DFT results

FeHfScMg (P4mm) by DFT (r2SCAN) -> DOS within ~0.2 eV of EF 0.674 states/eV per atom, Fermi velocity averaged over the Fermi surface 3.800 10⁵ m/s
Ga5CuTi4 (P4/m) by DFT (PBEsol) -> DOS within ~0.2 eV of EF 0.631 states/eV per atom
ordered InAs0.4Sb0.6(100) (C2/m), 11.9 Å thick by DFT (PBEsol) (remark: doubtful: the cells may differ in a second way, such as a distortion that only some of them made, so their differences needn't come from the stated change) -> DOS within ~0.2 eV of EF 0.357 states/eV per atom
Zn4Pt2Ba, film, in (100) orientation,, thickness: approx. 8 Å, indexing: ordered cell, substitution: Mg for outermost Zn by hybrid DFT (HSE06) -> DOS within ~0.2 eV of EF 0.333 states/eV per atom
Mn2La2O3Se2 (I4/mmm) by DFT (PBEsol) (remark: not the ground state) -> DOS within ~0.2 eV of EF 0.435 states/eV per atom, electron spin polarization in an energy window around EF -18.03 %, max. atomic spin moment ms 3.486 μ_B [experimental value: ordered moment = 4.5 μB (tetragonal layered, for Mn, neutron powder diffraction)]
PdMg3(11-20) (P6_3/mmc), 6.9 Å thick by DFT (PBEsol) -> DOS within ~0.2 eV of EF 0.477 states/eV per atom
Bi4Hf5(001) (I4/m), 5.7 Å thick by DFT (PBEsol) -> DOS within ~0.2 eV of EF 1.290 states/eV per atom
GaAg2S3(010) (Cc), 6.0 Å thick by DFT (r2SCAN) -> DOS within ~0.2 eV of EF 0.878 states/eV per atom
BiSnIn2Au2(11-20) (R3m), 9.3 Å thick by DFT (PBEsol) -> DOS within ~0.2 eV of EF 0.526 states/eV per atom
Ni5Pt6Mo, film, in (001) orientation,, ~11 Å thick ({110} of the parent tetragonal lattice) by DFT (r2SCAN) -> DOS within ~0.2 eV of EF 0.839 states/eV per atom, electron spin polarization in an energy window around EF -43.49 %, max. atomic spin moment ms 0.863 μ_B
Pd12Mo(001) (Im-3), 3.7 Å thick by hybrid DFT (HSE06) -> DOS within ~0.2 eV of EF 0.582 states/eV per atom
V2O3(100) (C2/m), 5.0 Å thick by DFT (r2SCAN) -> DOS within ~0.2 eV of EF 0.665 states/eV per atom
ZnSr2Ba2 (I4/mmm) by SOGGA -> DOS within ~0.2 eV of EF 1.214 states/eV per atom
Zn2Ni5As(100) (I4/mmm), 3.6 Å thick by DFT (r2SCAN) -> DOS within ~0.2 eV of EF 1.057 states/eV per atom
AgPt2Mg4(0001) (R-3m), 14.2 Å thick by DFT (r2SCAN) -> DOS within ~0.2 eV of EF 0.350 states/eV per atom
InTi2Hf3(010) (Cmmm), 19.8 Å thick by DFT (PBEsol) -> DOS within ~0.2 eV of EF 1.487 states/eV per atom